| compound | space group | case | method | remark | computed direct gap E_g,dir [eV] | expt. |
|---|---|---|---|---|---|---|
| CsBrF6 | R-3 | -0.75% uniaxial strain along [0001] | GW (G0W0 from PBEsol) | - | 7.079 | - |
| rhombohedral LuCuO2 | R-3m, No. 166 | pressurized to 1.5 GPa | hybrid DFT (HSE06) | - | 4.113 | - |
| Pt4Tl2Bi3Br3 | - | nanosheet | DFT-PBEsol | - | 1.270 | - |
| trigonal MgCdZnO3 | P3m1, No. 156 | - | GLLB-SC | - | 2.548 | - |
| trigonal ordered AuCl0.5Br0.5 | P3m1, No. 156 | - | DFT-PBE | doubtful: the gap is so narrow that the bands may be crossed or inverted | 0.141 | - |
| orthorhombic HfSn3O8 | Cmmm, No. 65 | pressurized to 3 GPa | SCAN | - | 1.713 | - |
| orthorhombic Al2B2N3P | Pmm2, No. 25 | - | HSE06@PBE | - | 2.309 | - |
| K2ClBr | C2/m | +4.5% shear strain between [100] and [010] | hybrid DFT (HSE06) | - | 5.830 | - |
| tetragonal Li5AgO2S | P4/mmm, No. 123 | +0.75% uniaxial strain parallel to [100] | DFT-PBEsol | - | 2.525 | - |
| monoclinic ordered CdSe0.4Te0.6 | Cm, No. 8 | - | GLLB-SC | - | 1.023 | - |
| rhombohedral Cu3TaTe3Se | R3m, No. 160 | +2.4% equibiaxial strain in (10-10), other strain components zero | DFT (r2SCAN) | - | 1.806 | - |
| monoclinic TiSiC2 | Cm, No. 8 | - | DFT-PBE | - | 1.014 | - |
| Cu2ZnSnSe4 | I-42m | - | hybrid DFT (HSE06) | - | 0.605 | Cu2ZnSnSe4 (I-4): band gap = 1.0 eV |
| ferroelectric lithium niobate | - | starting from the monoclinic Cc structure | RPBE | - | 3.509 | smallest direct gap = 3.8 eV (single crystal, optical absorption) |
| SnGeO2 | Cm | - | DFT (LDA) | - | 2.046 | - |
| Ga8P3As5 | P2 | - | DFT-PBEsol | - | 0.920 | - |